First-principles data

Calculations on Ti2NiAs2 in P6_3/mmc, no. 194 with r²SCAN yield an E_form of -0.85 eV atom⁻¹.
Calculations on NaMgFeF6 in P321, no. 150 with r2SCAN+U yield an E_form of -3.14 eV atom⁻¹.
Calculations on BaFeO3 in P6_3/mmc, no. 194 with r2SCAN+U yield an E_form of -2.18 eV atom⁻¹.
Calculations on Eu2SF2 in P-3m1, no. 164 with r²SCAN yield an E_form of -3.42 eV atom⁻¹.
With r²SCAN, we obtain for Y2Pd5Ga in I4mm an E_form of -0.82 eV atom⁻¹.
With r²SCAN, we obtain for SrRhZnSn2 in P4/nmm an E_form of -0.56 eV atom⁻¹.
Calculations on Nb3Mn8Ir in P3m1, no. 156 with r²SCAN yield an E_form of -0.10 eV atom⁻¹.
With r²SCAN, we obtain for V6MoAl in Pm-3, no. 200 an E_form of -0.09 eV atom⁻¹.
As measured, LaZn2 (Imma) has a formation enthalpy of -101.1 kJ/mol, or -0.3493 eV/atom (powder, 298 K, solution calorimetry in liquid tin). With r²SCAN, we obtain for LaZn2 in P-62m, no. 189 an E_form of -0.34 eV atom⁻¹.
Calculations on U2Mo3Si4 in P2_1/c, no. 14 with r²SCAN yield an E_form of -0.48 eV atom⁻¹.
With r²SCAN, we obtain for Sr2RhZn in Amm2, no. 38 an E_form of -0.32 eV atom⁻¹.
Calculations on PuOs2Si2 in I4/mmm, no. 139 with r²SCAN yield an E_form of -0.67 eV atom⁻¹.